Calculations on AgCu2Sn (#123) with DFT-PBE yield a vt (polycrystal) of 1.604 km/s and a Debye characteristic temperature from elastic data of 213.1 K.

With PET-OMAD-S (machine-learned potential), we obtain for CuPt-ordered InGaSb2 (R3m) a vt (polycrystal) of 2.019 km/s and a Debye characteristic temperature from elastic data of 211.8 K.

With DFT-PBE, we obtain for Ga4PAs3 (#25) a vt (polycrystal) of 2.970 km/s and a Debye characteristic temperature from elastic data of 343.4 K.

Calculations on TiNb (#221) with DFT-PBE yield a vt (polycrystal) of 1.115 km/s and a Debye characteristic temperature from elastic data of 146.2 K. When TiNb (alloy, Im-3m) is measured, the Debye temperature is 236 K (calorimetric, low-temperature specific heat).

Calculations on SnSi5C6 (#156) with DFT-PBE yield a vt (polycrystal) of 6.218 km/s and a Debye characteristic temperature from elastic data of 905.9 K.

Calculations on Mn2FeCo (#25) with DFT-PBE (remark: doubtful) yield a vt (polycrystal) of 4.299 km/s and a Debye characteristic temperature from elastic data of 651.4 K.

With rev-vdW-DF2, we obtain for B3N2As (Cm) a vt (polycrystal) of 4.835 km/s and a Debye characteristic temperature from elastic data of 728.8 K.

Calculations on KMnBi (#129) with r2SCAN+rVV10 yield a vt (polycrystal) of 1.642 km/s and a Debye characteristic temperature from elastic data of 173.7 K.

Calculations on rock-salt NbN with DFT-PBEsol yield a vt (polycrystal) of 4.022 km/s and a Debye characteristic temperature from elastic data of 612.6 K. Experiment gives it a Debye temperature of 363 K (calorimetric, heat capacity). Experiment gives NbN (hexagonal epsilon-NbN, P63/mmc) a transverse speed of sound of 4.91 km/s (ceramic, 300 K, ultrasonic interferometry).

Calculations on KCNTe (#57) with DFT-PBEsol yield a vt (polycrystal) of 1.488 km/s and a Debye characteristic temperature from elastic data of 169.1 K.

Calculations on Hf3ZrO8 (#2) with SevenNet-l3i5 (machine-learned potential) yield a vt (polycrystal) of 2.109 km/s and a Debye characteristic temperature from elastic data of 315.4 K.

Calculations on In3AlN4 (P3m1) with DFT-r2SCAN yield a vt (polycrystal) of 3.220 km/s and a Debye characteristic temperature from elastic data of 442.4 K.

Calculations on Sr2ZrTiO6 (Fm-3m) with DFT-PBEsol yield a vt (polycrystal) of 4.359 km/s and a Debye characteristic temperature from elastic data of 614.8 K.

With DFT-r2SCAN, we obtain for SiSn (#166) a vt (polycrystal) of 2.503 km/s and a Debye characteristic temperature from elastic data of 276.6 K.

With DFT-PBE, we obtain for c-HfO2 a vt (polycrystal) of 3.248 km/s and a Debye characteristic temperature from elastic data of 487.9 K. When HfO2 (P21/c) is measured, the Debye temperature is 484 K (polycrystal, from elastic constants, from sonic-resonance elastic moduli).

Calculations on LaCrTeO6 (#162) with MACE-MPA-0 (machine-learned potential) yield a vt (polycrystal) of 2.205 km/s and a Debye characteristic temperature from elastic data of 302.6 K.